DFT results

Within an estimate of Ce³⁺'s light (r²SCAN+U ΔSCF and a learned potential's force constants, scaled to measurement), monoclinic LaYI₂Cl₄ (space group C2, no. 5) is found to have a predicted energy of the 5d–4f luminescence of Ce³⁺ of 3.32 eV.
cubic Cs₂NaAcH₆ (space group Fm3̄m, no. 225) was studied in an estimate of Ce³⁺'s light (PBEsol ΔSCF and a learned potential's force constants, scaled to measurement) (remark: in a strongly distorted host), where its predicted energy of the 5d–4f luminescence of Ce³⁺ equals 1.89 eV.
Within an estimate of Ce³⁺'s light (r²SCAN+U ΔSCF and a learned potential's force constants, scaled to measurement), rhombohedral LaLu(CN₂)₃ (space group R3c, no. 161) is found to have a predicted energy of the 5d–4f luminescence of Ce³⁺ of 3.19 eV.
monoclinic K₃YH₆ (space group P2₁/c, no. 14) was studied in an estimate of Ce³⁺'s light (r²SCAN+U ΔSCF and a learned potential's force constants, scaled to measurement), where its predicted energy of the 5d–4f luminescence of Ce³⁺ equals 1.92 eV.
orthorhombic BaSrSiO₄ (space group P2₁2₁2₁, no. 19) was studied in an estimate of Ce³⁺'s light (r²SCAN+U ΔSCF and a learned potential's force constants, scaled to measurement), where its predicted energy of the 5d–4f luminescence of Ce³⁺ equals 3.06 eV.
rhombohedral Ba₄HfO₆ (space group R3̄c, no. 167) was studied in an estimate of Ce³⁺'s light (r²SCAN+U ΔSCF and a learned potential's force constants, scaled to measurement), where its predicted energy of the 5d–4f luminescence of Ce³⁺ equals 1.92 eV.
Within an estimate of Ce³⁺'s light (PBEsol ΔSCF and a learned potential's force constants, scaled to measurement), triclinic LiBaAl₃N₄ (space group P1̄, no. 2) is found to have a predicted energy of the 5d–4f luminescence of Ce³⁺ of 2.38 eV.
y-Y₂Si₂O₇ was studied in an estimate of Ce³⁺'s light (PBEsol ΔSCF and a learned potential's force constants, scaled to measurement), where its predicted energy of the 5d–4f luminescence of Ce³⁺ equals 3.45 eV.